DFT results

WC gives Pb2Hf2ZrO8 (C2/m) (at 20 GPa) an orientationally averaged effective hole mass (harmonic average) of 0.740 m_0.
rVV10 predicts that C12H24N2S2 (P-1, triclinic) (external pressure of 4.5 GPa) has an orientationally averaged effective hole mass (harmonic average) of 4.996 m_0.
AM05 predicts that Rb2LiAsF6 (Fm-3m, cubic) (-3.6% [001] uniaxial strain) has an orientationally averaged effective hole mass (harmonic average) of 2.388 m_0, an E(ε) − E(0) of 1.880 meV per atom and a uniaxial stress σ (positive in tension) of -1.120 GPa.
DFT-PBEsol gives LiSr2AuO4 (P4/mmm, tetragonal) (remark: doubtful) an orientationally averaged effective hole mass (harmonic average) of 1.272 m_0.
DFT-PBEsol gives MoInO4 (P-3m1, trigonal) an orientationally averaged effective hole mass (harmonic average) of 2.112 m_0.
DFT-r2SCAN predicts that Rb2CdPbTe4 (P4/nbm, tetragonal) (remark: doubtful: the gap is so narrow that the bands may be inverted) has an orientationally averaged effective hole mass (harmonic average) of 0.849 m_0.
r2SCAN+D3(BJ) predicts that ordered SiS0.5Se1.5 (C2/m, monoclinic) (C2/m-ordered, unlike-pair fraction 50%) has an orientationally averaged effective hole mass (harmonic average) of 1.448 m_0 and a ΔE vs. Cm order of 0.294 meV per atom.
DFT-r2SCAN predicts that ordered W0.5Mo0.5O3 (Cmmm, orthorhombic) (remark: doubtful) has an orientationally averaged effective hole mass (harmonic average) of 1.870 m_0.
mBJ gives Ba2ZrO2Se2 (I4/mmm, tetragonal) an orientationally averaged effective hole mass (harmonic average) of 0.538 m_0.
DFT-r2SCAN predicts that Bi2Se3 (P31c, trigonal) (remark: doubtful) has an orientationally averaged effective hole mass (harmonic average) of 0.537 m_0. Experiment gives Bi2Se3 (R-3m) a hole mass of 0.12 m_e.
rev-vdW-DF2 gives WSSe (P-6m2, hexagonal) (-0.5% biaxial strain parallel to (0001)) an orientationally averaged effective hole mass (harmonic average) of 0.795 m_0, an E(ε) − E(0) of 0.850 meV per atom and an average of the two in-plane principal stresses (tension taken as positive) of -1.313 GPa.
DFT-PBEsol predicts that Pb2ZrTiO6 (Pmm2) (-1.5% biaxial strain in the (001) plane) (remark: doubtful) has an orientationally averaged effective hole mass (harmonic average) of 0.499 m_0.
vdW-DF-cx gives CdCN2 (R-3m, rhombohedral) ((0001) biaxial strain, ε∥ = -2.4%, ε⊥ = 0) (remark: doubtful) an orientationally averaged effective hole mass (harmonic average) of 0.790 m_0.
GFN1-xTB (tight binding) predicts that WS2 (P-6m2) (+1.5% biaxial strain in the (0001) plane) (remark: doubtful: it relaxed to a cell whose proportions differ from the given one's by over 8%) has an orientationally averaged effective hole mass (harmonic average) of 0.654 m_0, an E(ε) − E(0) of 5.585 meV per atom and an average of the two in-plane principal stresses (tension taken as positive) of 3.323 GPa. Experimentally, WS2 (single-layer 2H, P63/mmc) has a hole mass of 0.45 m_e (monolayer, doped, 85 K, ARPES).
LAK gives NaLiCrO4 (I-4, tetragonal) (remark: doubtful) an orientationally averaged effective hole mass (harmonic average) of 8.181 m_0.
mTASK predicts that CFN (Imm2, orthorhombic) (external pressure of 1 GPa) has an orientationally averaged effective hole mass (harmonic average) of 3.570 m_0.
HISS predicts that Na2SiMoN4 (I-4, tetragonal) (+1.5% biaxial strain parallel to (001)) (remark: doubtful) has an orientationally averaged effective hole mass (harmonic average) of 2.029 m_0.
TASK predicts that BeCd5Te6 (P3m1, trigonal) has an orientationally averaged effective hole mass (harmonic average) of 0.357 m_0.
rVV10 gives C46H26Br6N8O12 (P-1) (at 3 GPa) (remark: doubtful) an orientationally averaged effective hole mass (harmonic average) of 3.101 m_0.
TM predicts that CuGa3As2Se2 (P-4m2) (remark: doubtful: the gap is so narrow that the bands may be inverted) has an orientationally averaged effective hole mass (harmonic average) of 0.110 m_0.
HLE16 predicts that LiCuZnHfS4 (P222, orthorhombic) has an orientationally averaged effective hole mass (harmonic average) of 2.229 m_0.
TASK predicts that CdHg3Se2Te2 (Cmm2, orthorhombic) (remark: doubtful: the gap is so narrow that the bands may be inverted) has an orientationally averaged effective hole mass (harmonic average) of 0.069 m_0.
r2SCAN+rVV10 gives Zn2SnSiP4 (I-4, tetragonal) an orientationally averaged effective hole mass (harmonic average) of 0.252 m_0.
DFT-PBEsol predicts that SrMoS4 (I4_1/amd, tetragonal) has an orientationally averaged effective hole mass (harmonic average) of 1.867 m_0.